DFT results

- AgScGa in P63/mmc: DFT (PBEsol) volume 18 A^3/atom
- KBa₂BiO₅ in Immm, orthorhombic: r²SCAN+rVV10 volume 19 A^3/atom
- LaNbO₄ in C2/m, monoclinic: DD-PBE0 computed band-gap energy 5.4 eV [measured: LaNbO4 (monoclinic fergusonite, C2/c): band gap = 4.35 eV (powder, UV-vis diffuse reflectance)]
- AlB₂N₃ in P-4m2, tetragonal, at 4.5 GPa: DFT (PBEsol) computed band-gap energy 2.1 eV
- GaAsO4 in I41/amd: vdW-DF-cx hole effective mass (harmonic mean over directions) 2.172 mₑ
- Sr₃Co₂O₆ in I4/mmm, tetragonal: r2SCAN meta-GGA (remark: doubtful: the run may have ended in a false, metastable or unconverged electronic or spin state) lowest zone-centre optic mode frequency (negative when imaginary) -619.5 cm^-1
- Rb2K3AgO2Te in Pmm2: DFT (PBEsol) G_H 10.51 GPa, Young's modulus (Voigt–Reuss–Hill average) 27.37 GPa, maximum zone-centre vibrational frequency of the computational cell 537.4 cm^-1, alloy formation enthalpy from the P4/mmm parent compounds Rb₅AgO₂Te and K₅AgO₂Te 2.983 meV per atom, Poisson's ratio (Hill) 0.302, polycrystalline longitudinal sound velocity 3.339 km/s
- Hf₂PbN in P6₃/mmc, hexagonal: HSE06 hybrid DFT ΔE_f -0.9 eV atom⁻¹
- Cu₂ZnSiS₂Te₂ in C2, monoclinic: HSE06 hybrid DFT ΔE_f -0.5 eV atom⁻¹
- FeSi-type RuGe, under uniaxial strain of +1% in the [111] direction: HSE06 hybrid DFT (remark: doubtful) computed minimum direct energy gap 0.659 eV [measured: unstrained RuGe (B20 cubic, P213): band gap = 0.15 eV (ceramic, electrical resistivity)]
- Heusler FeCo2Ge in Fm-3m: HSEsol net magnetization 1.5 μ_B/atom [measured: saturation moment per atom = 1.385 μB (full-Heusler)]
- CuPd2Al4 in Cmmm: DFT (PBEsol) bulk modulus B 138 GPa